Simulation summary

Crystal	Space group	Case	observed	Functional	Remark	Result
InAg2Sr5	Fmmm	neutral missing In atom (v_In), 32-atom cell, μ_i = μ_i(pure element)	-	DFT (r2SCAN)	-	E_f 1.84 eV
Ba8IrO2	P-1	neutral Ba vacancy (9-fold site), 33-atom cell, from the pure elements	-	DFT (r2SCAN)	-	E_f 1.80 eV
In2Rh	I4/mcm	-	-	DFT (r2SCAN)	-	density of states within about 0.2 eV of the Fermi energy 0.457 states/eV per atom
ZrF4	P2_1/c	(001) surface, 11.5-Å-thick slab	-	WC	-	IP 9.64 eV
TaNb2Si2	P4/mbm	-	-	DFT (PBEsol)	-	formation enthalpy -0.70 eV/atom
FePtCu	Imm2	(010) surface, 9.1 Å film	-	hybrid DFT (HSE06)	-	electron work function 4.41 eV
Cu2SnS2Se	Cmc21	-	-	N12-SX	-	theoretical energy band gap 0.60 eV
Zr3S2Se4	C2/m	two-dimensional structure, 1 layer thick	-	vdW-DF	-	IP 5.86 eV
RuN2	Pnnm	(100) surface, 4.1-Å-thick slab	-	hybrid DFT (HSE06)	doubtful	electron work function 4.82 eV
NiTi2	Cmcm	-	-	DFT (r2SCAN)	-	theoretical energy band gap 0.00 eV
ordered Hg0.6Zn0.4Te	I-4m2	(100) surface, 4.5-Å-thick slab	-	DFT (r2SCAN)	-	theoretical direct band gap 1.746 eV
SnGe3Se3Te	R3m	(11-20) surface, 4.0 Å film	-	hybrid DFT (HSE06)	-	theoretical energy band gap 1.50 eV
NiBaGe	Pnma	(100) surface, 11.7-Å-thick slab	-	r²SCAN+SOC	-	electron work function 2.68 eV
Ga2RuHf6	P-62m	Ga-site Pb (Pb_Ga), 1 out of 6	-	SCAN+rVV10	-	density of states within about 0.4 eV of the Fermi energy 0.900 states/eV per atom
CoLa2Ba	R3m	(11-20) surface, 6.1-Å-thick slab	-	hybrid DFT (HSE06)	-	density of states within about 0.2 eV of the Fermi energy 0.901 states/eV per atom
Pd2Sc3	P4/mmm	-	-	DFT (LDA)	-	theoretical energy band gap 0.00 eV
ordered Al0.5In1.5Ge2O7	R-3m	-	-	DFT (r2SCAN)	-	directionally averaged hole effective mass (harmonic mean) 2.113 m_e
V15Ru	Pm-3m	neutral V vacancy (site 2 of 4), 32-atom cell, Ru-rich	-	hybrid DFT (HSE06)	doubtful: it includes the strain energy of another functional's geometry	E_f 2.06 eV
MgO	P6_3mc	-	MgO (Fm-3m): volume 9.34 Å³/atom (diffraction)	SevenNet-l3i5 (machine-learned potential)	-	cell volume per atom 12.3 Å^3/atom
Sr4SSe3	P2/c	Te substituting for Se (site 3 of 3), 1 in 12	-	DFT (r2SCAN)	-	cell parameter a 7.651 Å; unit cell dimension b 8.840 Å; c 7.650 Å; doped-site bond distance d_avg, averaged over the 6 nearest neighbours 3.208 Å; relative variation of the volume per atom 1.482 %
ZrTe3	P21/m	-	volume 28.95 Å³/atom (293 K, diffraction)	r²SCAN+D3(BJ)	-	cell volume per atom 29.3 Å^3/atom
Ga2Al2BAs5	R3m	Sn substituting for Al (site 2 of 2), 1 in 8	-	TM	doubtful: it includes the strain energy of another functional's geometry	substitution energy 1.53 eV
ordered Cd0.8Hg0.2S0.2Se0.8	Imm2	(100) surface, 4.3-Å-thick slab	-	HISS	doubtful: it includes the strain energy of another functional's geometry	E_surf 0.27 J m-2
Pd5AuIn3	P63/mcm	-	-	DFT (r2SCAN)	-	cell parameter a 7.913 Å; c 5.642 Å
Ba2ZrS2Te2	I4/mmm	-	-	N12	-	theoretical energy band gap 0.00 eV
Ni2Co6Ti3Sc	R3m	-	-	SOGGA	-	density of states within about 0.4 eV of the Fermi energy 1.289 states/eV per atom; near-E_F spin polarization -26.67 %; maximum local spin moment 1.042 μB
PdLiH	P4/mmm	(110) surface, 9.7-Å-thick slab	-	DFT (r2SCAN)	-	density of states within about 0.2 eV of the Fermi energy 0.181 states/eV per atom
RhIrBaB2	I-4m2	B-site S (S_B), 1 out of 10	-	optB88-vdW	doubtful: it includes the strain energy of another functional's geometry	substitution energy -0.40 eV
CoRhMnSi	F-43m	(110) surface, 8.1-Å-thick slab	-	hybrid DFT (HSE06)	doubtful	electron work function 4.65 eV
GeBi2Te4	R-3m	Ge-site Sc (Sc_Ge), 1 out of 4	-	rVV10	-	substitution energy -1.98 eV
Pd3Pt4	Immm	(010) surface, 9.8-Å-thick slab	-	EAM (force field)	-	E_surf 2.02 J m-2
perovskite TiYO3	-	-	band gap 1.0 eV (Mott gap, approximate)	WC	-	theoretical widest band gap in the vicinity of the Fermi level 2.956 eV; theoretical E_gap (HOMO-LUMO) 0.000 eV